DFT results

* strontium zirconium trioxide (SrZrO3) (C2/c), (110)-oriented surface, 11.1 Å thick film: DFT-HSE06 calculated energy gap 3.52 eV
* (11-20) AlMoTiC surface (P6_3mc), 6.0 Å thick film: HISS calculated energy gap 0.00 eV
* MgLaZn (P-62m), (10-10) surface, 12.7 Å film: r2SCAN+SOC calculated energy gap 0.00 eV
* Ag4Si2SeSTe4 (Cm): DFT-r2SCAN calculated energy gap 0.71 eV
* (001) AgCaSr surface (C2/m), 7.2 Å thick film: r2SCAN+SOC calculated energy gap 0.00 eV
* (110) K2RbH2F surface (I4/mmm), 11.2 Å thick film: DFT-HSE06 calculated energy gap 3.70 eV
* (100) PtRh2Ru surface (I4/mmm), 7.6 Å thick film: DFT-r2SCAN calculated energy gap 0.00 eV
* TiHfSr4O8 (Cmmm): mTASK calculated energy gap 3.82 eV
* Sc3Cu4Si2 (P-62m), (10-10) surface, 16.4 Å film: DFT-r2SCAN calculated energy gap 0.00 eV
* MnYGe, (001)-oriented film, slab thickness of about 14 Å, indexed in the ordered cell, Y atoms nearest the surface replaced with Mg: DFT-HSE06 calculated energy gap 0.00 eV
* (001) Bi2In3Ca surface (C2/c), 13.2 Å thick film: DFT-r2SCAN calculated energy gap 0.00 eV
* monoclinic wolframite-type cupric tungstate: DFT-HSE06 (remark: not the ground state) calculated energy gap 3.07 eV [measured: CuWO4 (P-1): optical gap = 2.3 eV (from a fit that assumes an indirect gap, at room temperature, by optical absorption, on a single crystal)]